Calculated properties

Sr2Pt2In (C2/c) | r2SCAN meta-GGA | V/N 25 Å^3/atom [measured: volume = 24.86 Å³/atom (diffraction)]
ZnTe–MgTe alloy (34% MgTe) doped with Na to 10^17.7 cm⁻³, grown at 1000 °C, anion share 1 and a hydrogen partial pressure of 10^−1 bar, with a post-growth anneal at 500 °C | VASP (PBEsol with hybrid band edges) | acceptor energy level 0.104 eV